tetragonal BeCuS2 (P-4m2) by RPA@r2SCAN (remark: doubtful: the cell and its end members may not have kept one structure) => energy of mixing ΔE_mix (reference states: BeS and CuS, both in space group F-43m) 59.88 meV/atom
rhombohedral Zr3O (R-3c), tin-for-zirconium substitution, 1 in 24 by HSE06 (remark: doubtful: it includes the strain energy of another functional's geometry) => energy of substitution 0.74 eV
K2HgSnSe4 (I-42m), Bi substituting for Hg, 1 in 4 by HSE06 => calculated largest energy gap near the Fermi level 1.833 eV; vs experiment: undoped K2HgSnSe4 (tetragonal): band gap 2.01 eV
tetragonal NbPdGa (I4mm), (110) slab, 6.1 Å film by HSE06 => calculated electronic band gap 0.00 eV
orthorhombic In2MnTeO8 (Cmmm), thallium-for-indium substitution, 12.5% Tl by r2SCAN+rVV10 => net spin magnetization integrated over the cell 12 μ_B, maximum local spin moment 2.639 μ_B
rhombohedral KTlO2 (R-3m) by HSE06 => calculated electronic band gap 2.11 eV
hexagonal TaRu3 (P63/mmc), neutral tantalum-on-ruthenium antisite defect, 24-atom cell, Ru-rich by TM (remark: doubtful: it includes the strain energy of another functional's geometry) => energy of formation 0.47 eV
monoclinic PbCd3S4 (Cm), (010) slab, 10.5 Å film by N12 => electron affinity 3.44 eV
hexagonal TiCo6P4 (P-6m2), chlorine-for-phosphorus substitution (6-fold site), 1 in 12 by r2SCAN+rVV10 => energy of substitution 2.82 eV
ordered BiSbS1.5Se1.5, nanosheet by PBEsol (remark: doubtful: it relaxed to a cell whose proportions differ from the given one's by over 8%) => E_vac − E_VBM 5.47 eV
triclinic CuWO4 (P-1), (110) surface, 10.3 Å film by LDA (remark: not the ground state; doubtful: it includes the strain energy of another functional's geometry) => surface formation energy 1.14 J m⁻²
monoclinic AgGa2S3I (Cm), selenium-for-sulfur substitution (next to 2 Ag and 2 Ga), 1 in 15 by HISS => calculated largest energy gap near the Fermi level 2.505 eV, calculated electronic gap between occupied and empty levels 2.505 eV
orthorhombic Ge3C2 (Imm2) by r2SCAN => a-axis lattice constant 3.359 angstrom, b lattice parameter 17.06 angstrom, unit-cell edge length c 4.783 angstrom, crystal density 5.863 g cm⁻³, average nearest-neighbor distance 2.033 angstrom, average nearest-neighbor distance around Ge (CN = 2) 2.061 angstrom
rutile SnO2 (P42/mnm), (101) slab, 10.7 Å film by LDA => E_vac − E_VBM 7.33 eV; vs experiment: SnO2 (P42/mnm): ionisation energy 7.9 eV
orthorhombic HfSi2C3 (Imm2), (100) slab, 8.0 Å film by HISS => calculated lowest direct bandgap 1.924 eV
hexagonal LaHBr2 (P63/mmc), neutral missing hydrogen atom, 32-atom cell by rev-vdW-DF2 => net spin magnetization integrated over the cell 1.001 μ_B, maximum local spin moment 0.131 μ_B
tetragonal TmBi2O4Cl (P4/mmm) by r2SCAN => average DOS within approximately ±0.4 eV of the Fermi level 0.347 states/eV per atom, spin polarization near EF -99.97 %, maximum local spin moment 1.864 μ_B
monoclinic MgZnSn3O8 (Cm), neutral missing oxygen atom (site 1 of 6), 26-atom cell by r2SCAN => average displacement of first-nearest-neighbor atoms away from the defect site 0.030 angstrom, largest host-atom relaxation distance 0.305 angstrom
hexagonal FeGa2Al6 (P-62m), (10-10) slab, 18.2 Å film by PBEsol+DMFT => largest paramagnetic-state d-shell local moment at long times 0.460 μ_B, largest unscreened (instantaneous) d-shell local moment 1.655 μ_B, effective mass enhancement 1.491
hexagonal SnGe2C (P-6m2), neutral missing germanium atom (next to 1 C), 32-atom cell by r2SCAN (remark: doubtful: the moment doesn't fit the electron count, so bands are partly filled on this k-mesh) => net spin magnetization integrated over the cell 0.931 μ_B, maximum local spin moment 0.476 μ_B
orthorhombic Ca2PtAu (Amm2) by HSE12s => calculated electronic band gap 0.00 eV
orthorhombic Cs2HgBr (Cmcm), (001) slab, 5.2 Å film by HSE06 (remark: doubtful: it includes the strain energy of another functional's geometry) => surface formation energy 0.13 J m⁻²
orthorhombic Hf5IrGa2 (Fmmm), neutral missing gallium atom, 32-atom cell, from the pure elements by r2SCAN => energy of formation 2.31 eV
CoNiCu2 (R-3m) by LDA => magnetization M 0.42 μB per atom
monoclinic ordered W0.5Mo0.5S0.5Se1.5 (P21/m), nanosheet, 4 layers by TM (remark: doubtful) => me* 1.16 m₀
Cs2TeCl4Br2 (I4/mmm), (100) surface, 11.3 Å film by r2SCAN => E_vac − E_VBM 6.52 eV
monoclinic SiO2 (C2/c), iridium-for-silicon substitution (site 2 of 2), 1 in 18 by HSE06 => calculated largest energy gap near the Fermi level 2.463 eV, calculated electronic gap between occupied and empty levels 2.463 eV, net spin magnetization integrated over the cell 1 μ_B, maximum local spin moment 0.417 μ_B; vs experiment: undoped SiO2 (quartz, P3121): band gap 9.0 eV (approximate)
Cd3HgS4 (P-4m2), I substituting for S (next to 4 Cd), 1 in 16 by HSE06 => calculated largest energy gap near the Fermi level 1.442 eV, calculated electronic gap between occupied and empty levels 0.000 eV
Hf5Ga3 (P63/mcm), neutral Ga interstitial, 32-atom cell by r2SCAN => largest host-atom relaxation distance 0.231 angstrom
cubic V3Ga2N (P4132), carbon-for-nitrogen substitution, 12.5% C by HISS => average DOS within approximately ±0.4 eV of the Fermi level 0.342 states/eV per atom
TiS3 (P21/m), Rh substituting for S (site 2 of 3), 1 in 24 by HSEsol => calculated largest energy gap near the Fermi level 0.360 eV, calculated electronic gap between occupied and empty levels 0.360 eV, net spin magnetization integrated over the cell 1 μ_B, maximum local spin moment 0.709 μ_B; vs experiment: undoped TiS3 (P21/m): band gap 1.07 eV (optical absorption)
cubic HfCoNiGa (F-43m), (110) slab, 4.2 Å film by PET-OMat-S (machine-learned potential) => surface formation energy 1.51 J m⁻²